Calculated properties

We ran HSEsol on MgCu2SiS4 in Pmn2_1, No. 31 and found that its calculated max. energy gap near E_F is 3.083 eV and its calculated E_gap (HOMO-LUMO) is 3.083 eV. As measured, it has an optical gap of 3.2 eV (at an unstated temperature, by diffuse reflectance).
We ran GGA-PBEsol on Pd-site Cu in PdFeTe2 in P-3m1, No. 164 (sublattice concentration 1/9) (remark: doubtful) and found that its cell parameter a is 3.990 Å, its c-axis length is 5.473 Å, its ⟨d_NN⟩ (dopant site, 8-fold coordination) is 2.731 Å and its per-atom volume change ΔV/V_0 is 0.185 %.
We ran r²SCAN+SOC on the (100) surface of TiIrAl2 in I-4m2 (9.7 Å film) (remark: doubtful: it includes the strain energy of another functional's geometry) and found that its surface energy is 2.0 J/m².
When Pd-site Au in CaPd4Ge2 in P4_2/mnm, No. 136 (sublattice concentration 1/16) is calculated with HSE, the substitutional energy is 0.8 eV.